Al1 As1 In1 Sb1 (#123) was studied in optB88-vdW, where its atomic volume equals 24.7 Å3/atom. Ba3Ag2P4 (C2/m) was studied in r2SCAN, where its atomic volume equals 25.4 Å3/atom. Mo1 Ti4 (#87) was studied in PBEsol, where its atomic volume equals 16.2 Å3/atom. γ-GeSe was studied in rev-vdW-DF2, where its atomic volume equals 24.0 Å3/atom. Experimentally, GeSe (Pnma) has a volume of 22.57 Å³/atom (diffraction). Within SevenNet-0 (machine-learned potential), O1 S1 Sb1 (#139) (at 2 GPa) is found to have an atomic volume of 17.2 Å3/atom. Within SevenNet-0 (machine-learned potential), stannite BeCu2SnS4 is found to have an atomic volume of 18.6 Å3/atom. Sc3Co2Ag3 (P-62m) was studied in HSE06, where its atomic volume equals 17.2 Å3/atom. Fe4 Hf3 Sn1 (#166) was studied in vdW-DF2, where its atomic volume equals 16.2 Å3/atom.